Calculated properties

1. FeRuCo₃Ni₃ (P4̄m2, no. 115), +2% uniaxial strain along [100]: PBE volume 11.5 Å³ per atom
2. ordered Ga₀.₈₇₅Al₀.₁₂₅As (Cm, no. 8): r²SCAN electron effective mass 0.04 electron masses
3. ordered In₀.₅Ga₀.₅Sb (P3m1, no. 156): LDA volume 30.8 Å³ per atom
4. CdZnS2 (P-4m2), +0.5% biaxial strain in the (110) plane: PBE energy relative to the unstrained cell 0.146 meV/atom, mean in-plane stress, positive in tension 0.324 GPa
5. Mg4GeSiO8 (I-4): MACE-MPA-0 (machine-learned potential) formation energy -2.68 eV per atom
6. NaCrO2 (C2/m), at 4 GPa: PBEsol volume 9.7 Å³ per atom
7. ordered Mg₀.₅Zn₀.₅O (P3m1, no. 156), -3% uniaxial strain along [0001], other dimensions held: PBE (remark: without LO-TO splitting) highest zone-center phonon 538 cm⁻¹
8. VP₂O₇ (P2₁, no. 4): PBE largest spin moment on one atom 0.792 μB
9. WMo₂ (P3̄m1, no. 164): PBEsol calculated band gap 0.00 eV
10. KTiPI (R3m): MACE-MPA-0 (machine-learned potential) volume 27.5 Å³ per atom
11. ordered W₀.₅Mo₀.₅Se₁.₇₅Te₀.₂₅ (P3m1, no. 156), -4.5% biaxial strain in the (0001) plane: GFN1-xTB (tight binding) volume 17.7 Å³ per atom
12. ordered Si₀.₅Ge₀.₅O₂ (F4̄3m, no. 216): LAK volume 19.1 Å³ per atom
13. Al₃AsSe₃ (R3m, no. 160): PET-OMat-S (machine-learned potential) (remark: without LO-TO splitting) highest zone-center phonon 272 cm⁻¹
14. PtSn₄ (Ccce, no. 68): PBE volume 24.7 Å³ per atom; vs experiment: volume 23.39 Å³/atom (diffraction)
15. ordered Sr₀.₅Ca₀.₅TiO₃ (P4/mmm, no. 123): HSE06 calculated smallest direct gap 3.382 eV
16. KYSi₂O₆ (I4̄2m, no. 121): MACE-MPA-0+D3(BJ) (machine-learned potential) lowest optical phonon at the zone centre (negative if imaginary) 32.19 cm⁻¹